Computed values

NiAu2ZrO4 (P-1) was studied in r2SCAN+U, where its volume equals 13 Å3/atom.
BaNiTiO4 (Fmm2) was studied in r2SCAN+U, where its volume equals 12 Å3/atom.
Rh4SbTe3 (P1, no. 1) was studied in DFT-r2SCAN, where its volume equals 20 Å3/atom.
Within r2SCAN+rVV10, Ge5C2F2 (P21/m) is found to have a volume of 18 Å3/atom.
Within r2SCAN+rVV10, CuNi3Ge3Si (Pm, no. 6) is found to have a volume of 13 Å3/atom.
In the lab, NiLuO3 (P21/c) shows a volume of 10.31 Å³/atom (diffraction). orthorhombic NiLuO3 was studied in DFT-r2SCAN, where its volume equals 10 Å3/atom.
Mn2InTiTe5 (P3) was studied in r2SCAN+rVV10, where its volume equals 31 Å3/atom.
Cu2Mn5LiKAs5 (P4/nmm, no. 129) was studied in DFT-r2SCAN, where its volume equals 19 Å3/atom.
MgNi7Co2O14B2 (P2/m, no. 10) was studied in DFT-HSE06, where its volume equals 9 Å3/atom.
SrSc2O2 (I4/mmm) was studied in DFT-r2SCAN, where its volume equals 22 Å3/atom.
In the lab, ZnSiO3 (C2/c) shows a volume of 11.05 Å³/atom (diffraction). ZnSiO3 (P212121, no. 19) was studied in DFT-r2SCAN, where its volume equals 13 Å3/atom.
Within DFT-r2SCAN, Hf2ZnO5 (Cmc21, no. 36) is found to have a volume of 11 Å3/atom.